DFT results

CoNi3 (R-3m) (under uniaxial strain of -1.5% in the [0001] direction) was studied in DFT (PBEsol), where its theoretical bandgap energy equals 0.0 eV.
Within revTPSS, Mg2HfZrO6 (P4/mmm) is found to have a theoretical bandgap energy of 0.8 eV.
Within rev-vdW-DF2, Pb2ZrTiO6 (P4mm) (-2% biaxial strain in the (100) plane) is found to have a theoretical bandgap energy of 2.3 eV.
Within DFT (PBE), BaSrZr2O6 (P4/mmm) is found to have a theoretical bandgap energy of 3.3 eV.
Within PBE0@PBE, HfSnO4 (Pmmn) (P = 8 GPa) is found to have a theoretical bandgap energy of 4.5 eV.
Within DFT (PBEsol), Hg4ZnSe5 (R3m) (+2% uniaxial strain along [0001]) is found to have a theoretical bandgap energy of 0.0 eV.
Within LDA+U, BaSrCuO3 (Imm2) is found to have a theoretical bandgap energy of 0.0 eV.
WSeTe (P63mc) (-0.75% biaxial strain in the (0001) plane) was studied in PBE+D3(BJ), where its theoretical bandgap energy equals 0.7 eV.
Within DFT (PBE), ordered TiSe0.5S0.5 (P-6m2) is found to have a theoretical bandgap energy of 0.0 eV.
Within DFT (PBE), MoTiV2O8 (Cm) is found to have a theoretical bandgap energy of 0.0 eV.
ordered MoS1.25Se0.75 (P3m1) was studied in GFN1-xTB (tight binding) (remark: doubtful: it relaxed to a cell whose proportions differ from the given one's by over 8%), where its theoretical bandgap energy equals 0.5 eV.
When BN (P63/mmc) is measured, the band gap is 6.4 eV (hexagonal, approximate). Within PBE0, h-BN (P63/mmc) is found to have a theoretical bandgap energy of 5.6 eV.
Co2Ni2SiGe (P3m1) was studied in WC, where its theoretical bandgap energy equals 0.0 eV.
InGaAsSb (P3m1) (biaxial ε_∥ = -1.2%, (0001) plane) was studied in DFT (PBE), where its theoretical bandgap energy equals 0.0 eV.
Within LAK, GeSi4C5 (I-4m2) is found to have a theoretical bandgap energy of 2.2 eV.
Within PBE+SOC, WMo5C6 (Amm2) is found to have a theoretical bandgap energy of 0.0 eV.
Within DFT (r2SCAN), GeSi3 (Pmn21) (-1.5% biaxial strain in the (010) plane) is found to have a theoretical bandgap energy of 0.5 eV.
In the lab, unstrained CuCl (phase not stated) shows a band gap of 3.4 eV (4.2 K, direct). wurtzite CuCl (biaxial ε_∥ = -0.5%, (0001) plane) was studied in GW (G0W0@LDA), where its theoretical bandgap energy equals 1.6 eV.
When MnTe (P63/mmc) is measured, the band gap is 1.3 eV (roughly, an indirect gap, at liquid-helium temperature, on a bulk sample). Within DFT (LDA), MnTe (P63/mmc) (+1.5% biaxial strain in the (11-20) plane) is found to have a theoretical bandgap energy of 0.0 eV.
Within GW (G0W0@PBE), Al2PAs (R3m) (-0.5% biaxial strain in the (0001) plane) is found to have a theoretical bandgap energy of 2.0 eV.
A 2D sheet of HgNiCl4 was studied in DFT (PBE), where its theoretical bandgap energy equals 1.5 eV.
Within hybrid DFT (HSE06), Sb3AsSe3 (R3m) (+2.4% [1-100] uniaxial strain, lateral dimensions fixed) is found to have a theoretical bandgap energy of 1.4 eV.
Experimentally, Sn3N4 (γ, spinel, Fd-3m) has a band gap of 1.6 eV (direct, approximate). Within GLLB-SC, Sn3N4 (I-43d) is found to have a theoretical bandgap energy of 1.0 eV.
Within HSE06@PBE, a sheet of As2S3 (+1% uniaxial strain in its plane, at right angles to a shortest lattice vector) is found to have a theoretical bandgap energy of 3.2 eV.